Computed values

When mercury indium sulfide thiospinel is calculated with r2SCAN, the volume is 23.4 Å³/atom. As measured, it has a volume of 22.57 Å³/atom (diffraction). When Ca2Zr3O8 (Pm) is calculated with r2SCAN, the volume is 13.0 Å³/atom.